DFT results

According to r²SCAN, In₅Lu₅Te₈Se₂ (R3̄m) has a density of 6.82 g/cm³, an energy above competing phases of 51 meV/atom and a cohesive energy of 3.97 eV/atom.
At the r²SCAN level, Se₈S (C2) shows a bulk modulus of 14 GPa.
At the r2SCAN+rVV10, for the best-conducting or the mean polarisation level, AgPdMg₂GeSb (I2₁2₁2₁) shows an energy of the lowest plasmon for the best-conducting or the mean polarisation of 2.14 eV.
According to r²SCAN, NaCaLa2Rh4O12 (Pm) has a shear modulus of 65 GPa and a Young's modulus of 174 GPa.
At the Boltzmann equation in r2SCAN+U level, VPt₂O₆ (I4/m) (temperature: 300, grain: 50) (remark: without scattering by spins) shows a mean lattice thermal conductivity at 300 K by the Boltzmann equation in r2SCAN+U of 33.64 W/(m K), a lattice thermal conductivity in its worst direction at 300 K by the Boltzmann equation in r2SCAN+U of 22.51 W/(m K), a ratio of the best direction's lattice thermal conductivity to the worst's at 300 K by the Boltzmann equation in r2SCAN+U of 2.48 and a mean lattice thermal conductivity in r2SCAN+U at 300 K in grains of 50 nm of 7.9 W/(m K).
At the r²SCAN level, wolframite-type TaScO₄ shows a lattice thermal conductivity in its best direction at 300 K by the Boltzmann equation in r2SCAN of 11.90 W/(m K).
According to r²SCAN, TaGdON₂ (Pna2₁) has a largest atomic moment of 6.87 μB, a magnetisation of 0.00 T and a lead of parallel spins over the best other order of -2 meV per magnetic atom.
According to r²SCAN, ZnCdMg₄N₄ (P4/mmm) has a density of 3.31 g/cm³ and a cohesive energy of 3.44 eV/atom.
According to r2SCAN+U, scheelite-type MoPbO₄ has a volume of 15 Å³ per atom. When it is measured, the volume is 14.90 Å³/atom (diffraction).
At the r²SCAN level, Al₃BeAs₃Te (R3m) shows an energy of formation of -0.6 eV per atom.
According to r2SCAN+rVV10, Sn₅InSb₆ (P3m1) has a width of the hyperbolic range of photon energy of 0.00 eV, a chroma C* of 1, a lightness L* of 93, a redness a* of -1, a yellowness b* of 0.0 and a least plasma energy over polarisations of 3.21 eV.
At the r2SCAN+rVV10 level, AlKTe₂ (I4̄2d) shows a volume of 35 Å³ per atom.